compound & space group & case & theory & result & expt. \\
\hline
ScTi2N2 & Immm & - & r2SCAN & cell parameter a 3.119 Å; unit-cell parameter b 4.130 Å; lattice constant c 9.625 Å; density 4.519 g cm⁻³; mean distance to the closest neighbouring atom 2.109 Å; minimum distance between any two atoms 2.075 Å & - \\
MgRu2B2 & P4/mbm & - & r2SCAN & cell parameter a 6.074 Å; lattice constant c 2.869 Å & - \\
Cd3Hg2Se5 & Cm & - & r2SCAN & cell parameter a 7.531 Å; unit-cell parameter b 21.76 Å; lattice constant c 4.355 Å & - \\
GeSiO4 & Pmmm & S replacing O (next to 3 Ge), site fraction 1/32 & r2SCAN & cell parameter a 2.781 Å; unit-cell parameter b 6.109 Å; lattice constant c 6.266 Å; mean dopant-site bond length (CN = 3) 2.087 Å; lattice volume change on a per-atom basis 3.733 % & - \\
Eu3Pt2 & R-3 & - & PBEsol & cell parameter a 8.813 Å; lattice constant c 17.06 Å & - \\
chalcopyrite magnesium germanium phosphide & - & Se replacing Ge, Se doping level: 25% & HSE06 & cell parameter a 5.780 Å; lattice constant c 10.86 Å; mean dopant-site bond length (CN = 4) 2.502 Å; lattice volume change on a per-atom basis 2.949 % & - \\
TiNb2CN2 & I4/mmm & - & r2SCAN & cell parameter a 3.094 Å; lattice constant c 13.32 Å; density 7.128 g cm⁻³; mean distance to the closest neighbouring atom 2.126 Å; minimum distance between any two atoms 2.061 Å & - \\
TiTaNi2Si2 & Amm2 & - & r2SCAN & cell parameter a 3.230 Å; unit-cell parameter b 3.930 Å; lattice constant c 12.80 Å & - \\
Co3Ag2Cu2 & I4mm & - & PBEsol & cell parameter a 2.639 Å; lattice constant c 25.22 Å; density 9.823 g cm⁻³; mean distance to the closest neighbouring atom 2.488 Å; minimum distance between any two atoms 2.348 Å & - \\
CrI3 & - & Ti substituting for Cr in a sheet, 1 in 8 & r2SCAN & cell parameter a 7.006 Å; z_max − z_min of the atomic positions 3.214 Å; mean dopant-site bond length (CN = 6) 2.803 Å; per-atom area change ΔA/A_0 0.885 % & - \\
cubic GdNiSb & - & - & PBEsol & cell parameter a 6.309 Å & a = 6.324 Å (powder) \\
In8N3As5 & Pmm2 & Si replacing As (site 1 of 3), site fraction 1/10 & r2SCAN & cell parameter a 3.955 Å; unit-cell parameter b 16.20 Å; lattice constant c 5.698 Å; mean dopant-site bond length (CN = 4) 2.607 Å; lattice volume change on a per-atom basis -0.341 % & - \\
Ca2Pd3AgSb4 & C222 & - & r2SCAN & cell parameter a 6.387 Å; unit-cell parameter b 6.396 Å; lattice constant c 11.30 Å & - \\
Mg14InSn & P4/mmm & - & r2SCAN & cell parameter a 6.346 Å; lattice constant c 8.955 Å & - \\
Mg4CdZn3O8 & Pm & - & r2SCAN & cell parameter a 5.715 Å; unit-cell parameter b 3.295 Å; lattice constant c 10.49 Å & - \\
In3Ga3As2Sb4 & P3m1 & Pb replacing In (site 1 of 3), site fraction 1/9 & r2SCAN & cell parameter a 4.385 Å; lattice constant c 21.75 Å; mean dopant-site bond length (CN = 4) 2.897 Å; lattice volume change on a per-atom basis 1.166 % & - \\
CdZn2SSe2 & I-4m2 & - & r2SCAN & cell parameter a 4.027 Å; lattice constant c 17.37 Å & - \\
Na2ZrSe3 & C2/m & - & r2SCAN & cell parameter a 6.948 Å; unit-cell parameter b 12.05 Å; lattice constant c 7.235 Å & a = 6.952, b = 12.01, c = 7.257 Å (single crystal, single-crystal X-ray diffraction, on the paper's own axes) \\
Ta6SbAs8P3 & Cm & middle pair & r2SCAN & cell parameter a 9.355 Å; unit-cell parameter b 10.27 Å; lattice constant c 13.47 Å; minimum Sb–Sb separation 3.842 Å & - \\
Ti3Sn & Pm-3n & - & r2SCAN & cell parameter a 5.227 Å & - \\
In8Te2Se3S3 & Pm & - & r²SCAN+D3(BJ) & cell parameter a 6.972 Å; unit-cell parameter b 4.045 Å; lattice constant c 17.17 Å & - \\
TaNb2N3 & P-3m1 & C replacing N (site 4 of 4), site fraction 1/24 & r2SCAN & cell parameter a 2.968 Å; lattice constant c 16.75 Å; mean dopant-site bond length (CN = 6) 2.197 Å; lattice volume change on a per-atom basis 0.139 % & - \\
RbGeFBr2 & P2_1/m & - & HSE06 & cell parameter a 5.695 Å; unit-cell parameter b 8.165 Å; lattice constant c 8.205 Å & - \\
Hf5Zr2C3N4 & Cm & Bi replacing Zr (next to 3 C and 3 N), site fraction 1/6 & r2SCAN & cell parameter a 5.656 Å; unit-cell parameter b 3.265 Å; lattice constant c 18.80 Å; mean dopant-site bond length (CN = 6) 2.455 Å; lattice volume change on a per-atom basis 1.626 % & - \\